Compound; Symmetry; Case; experiment; Functional; Remark; Result
CaPd4O8 (calcium palladium oxide); R-3m, no. 166; +1.5% (0001) biaxial strain; -; BEEF-vdW; -; cell volume per atom 14.9 A^3/atom
Ta3NbO10 (tantalum niobium oxide); Cm, no. 8; P = 8 GPa; -; GGA-PBEsol; -; me* 0.75 m₀
KScRu2O6 (potassium scandium ruthenium oxide); P4/mmm, no. 123; -; -; r2SCAN meta-GGA; -; cell volume per atom 11.5 A^3/atom
Au-Bi compound AuBi; P63/mmc, no. 194; -; -; HSE06 hybrid DFT; -; formation enthalpy -0.02 eV per atom
Li-Nb-Pt-Zn compound LiNbPtZn; F-43m, no. 216; -; -; r2SCAN meta-GGA; -; "C44 121.8 GPa; Voigt-Reuss-Hill Poisson ratio ν_VRH 0.298; polycrystalline longitudinal elastic wave velocity vl 5.048 km s⁻¹; vt (polycrystal) 2.707 km s⁻¹; Debye temperature from elastic constants 368.8 K"
CaCoPt2Ga4; R-3m; -; -; SevenNet-0 (machine-learned potential); -; cell volume per atom 16.9 A^3/atom
alpha-oxygen; C2/m, no. 12; +1% strain applied along the [010] axis; -; rev-vdW-DF2; -; calculated bandgap energy 1.31 eV
Ti2Ni3; Cmcm; -; -; MEAM (force field); doubtful: it relaxed to a cell whose proportions differ from the given one's by over 8%; cell volume per atom 13.1 A^3/atom
LaYAl2O6; Imm2; at 6 GPa; -; r2SCAN meta-GGA; -; "d_max from La to its first coordination shell 2.922 Å; change in cell volume -2.724 %"
Pd3Se2; Cmcm; -; -; PET-OMat-S (machine-learned potential); -; B0 113 GPa
Ta-Mo-Ir-Rh compound TaMoIrRh; Pmmm, no. 47; -; -; HSE06 hybrid DFT; -; B0 303 GPa
V-Rh compound VRh; P4/mmm, no. 123; P = 9 GPa; VRh (P4/mmm) at ambient pressure: a = 2.749, c = 3.595 Å (diffraction); r2SCAN meta-GGA; -; "lattice parameter a 2.688 Å; lattice parameter c 3.588 Å; crystal density 9.856 g/cm³; mean nearest-neighbour (NN) spacing 2.613 Å; smallest first-neighbour distance of vanadium 2.613 Å; d_max from V to its first coordination shell 2.688 Å"
Ga4AlAs5 (gallium aluminum arsenide); I-4, no. 82; -; -; MACE-MPA-0 (machine-learned potential); -; "isotropic shear modulus μ (Hill approximation) 33.78 GPa; E_VRH 87.01 GPa; Voigt-Reuss-Hill Poisson ratio ν_VRH 0.288; estimated Vickers hardness (empirical correlation) 5.100 GPa; polycrystalline longitudinal elastic wave velocity vl 4.866 km s⁻¹; vt (polycrystal) 2.655 km s⁻¹"
Sc2Al2GaN5 (scandium aluminum gallium nitride); R-3m, no. 166; -; -; r²SCAN+rVV10; -; formation enthalpy -1.49 eV per atom
Ir-Co-Pt compound IrCo6Pt5; Cmmm, no. 65; -; -; GGA-PBEsol; -; "D(E) averaged from about 0.4 eV below to about 0.4 eV above EF 1.287 states/eV per atom; spin polarization around the Fermi energy -34.17 %; maximum local spin moment 1.826 μ_B"
Y-Ni-Cu-Al compound Y3Ni2CuAl3; P-62m, no. 189; -; -; SevenNet-0 (machine-learned potential); -; "isotropic shear modulus μ (Hill approximation) 23.27 GPa; E_VRH 64.11 GPa; C11 115.3 GPa; C12 68.16 GPa; C13 79.28 GPa; C33 102.4 GPa"
COS (carbon oxysulfide); R3m, no. 160; -; -; HSEsol; -; calculated lowest direct bandgap 6.321 eV
SrCu2GeS4; I-42m; -; -; HSE06 hybrid DFT; -; calculated lowest direct bandgap 1.840 eV
K2ZnCl4; C2/m; -; -; HSE06 hybrid DFT; -; calculated lowest direct bandgap 5.666 eV
Pt-Al compound Pt2Al; Pnma, no. 62; +0.5% (100) biaxial strain; -; r²SCAN-L; -; D(E) averaged from about 0.4 eV below to about 0.4 eV above EF 0.363 states/eV per atom
In2O2ClBr; Pmm2; -; -; rev-vdW-DF2; doubtful; mh* (harmonic average over directions) 0.926 m₀
Sr3NiSb2O9; P-3m1, no. 164; -; -; PET-OMat-S (machine-learned potential); -; "isotropic shear modulus μ (Hill approximation) 74.15 GPa; E_VRH 187.5 GPa; C11 234.3 GPa; C12 80.75 GPa; C13 79.09 GPa; C33 246.1 GPa"
Au2ScAsSe4; I-4, no. 82; -; -; r2SCAN meta-GGA; -; formation enthalpy -0.40 eV per atom
WMoS3Se; -; two-dimensional structure, uniaxial strain of -1% in the sheet plane, transverse to the shortest primitive vector; -; GGA-PBEsol; doubtful; IP 5.87 eV